* Na1 Nb2 Se4 [No. 156]: r2SCAN+rVV10 volume 21.9 Å³ per atom
* Co1 Te2 Y6 [No. 189]: DFT (PBE) volume 26.6 Å³ per atom
* Ho1 I5 Pb2 S1 [No. 164]: DFT (PBE) volume 43.9 Å³ per atom
* MnTeO3 [Pnma]: DFT (r2SCAN) volume 12.9 Å³ per atom
* Sb2 Sn2 Te5 [No. 156]: rev-vdW-DF2 volume 32.8 Å³ per atom
* C4 N2 Th3 [No. 12]: DFT (r2SCAN) volume 16.2 Å³ per atom
* F1 O2 Ta1 [No. 152]: DFT (r2SCAN) volume 15.0 Å³ per atom
* KGdSiTe4 [P21]: r2SCAN+rVV10 volume 34.4 Å³ per atom
* Br6 Na1 U2 [No. 147]: r2SCAN+rVV10 volume 28.0 Å³ per atom
* AgCuS [Pnma]: DFT (r2SCAN) volume 16.3 Å³ per atom; vs experiment: AgCuS (Pmc21): volume 17.58 Å³/atom (13 K, diffraction)
* Hf1 N4 Nb2 Zn1 [No. 58]: DFT (r2SCAN) volume 10.7 Å³ per atom
* SiB2O5 [Cc]: DFT (PBE) volume 12.3 Å³ per atom
* (H₃O)Cs₂(HSO₄)(SO₄)·H₂O [No. 1]: DFT (r2SCAN) volume 17.5 Å³ per atom
* La1 Rh1 Se1 [No. 198]: r2SCAN+rVV10 volume 23.0 Å³ per atom
* Cl6 Gd1 Li1 Rb2 [No. 225]: r2SCAN+rVV10 volume 27.3 Å³ per atom
* Cd2 Mn3 O8 [No. 166]: DFT (r2SCAN) volume 11.3 Å³ per atom; vs experiment: Cd2 Mn3 O8 (C2/m): volume 11.22 Å³/atom (diffraction)
* Cs1 K1 Na1 Sb1 [No. 164]: DFT (PBE) volume 43.1 Å³ per atom
* Fe1 Sb1 Zn1 [No. 216]: DFT (r2SCAN) volume 18.6 Å³ per atom
* Ra2SbI [R-3m]: r2SCAN+rVV10 volume 49.2 Å³ per atom
* CeCo2As2 [I4/mmm]: DFT (r2SCAN) volume 16.6 Å³ per atom
* Ge2 Ni6 Si1 [No. 189]: DFT (PBE) volume 11.9 Å³ per atom
* Ag1 Lu2 O6 Ta1 [No. 146]: r2SCANh volume 13.1 Å³ per atom
* N11 Pa4 Ta4 [No. 6]: DFT (r2SCAN) volume 13.0 Å³ per atom
* YBeScO4 [Pnma]: DFT (r2SCAN) volume 11.8 Å³ per atom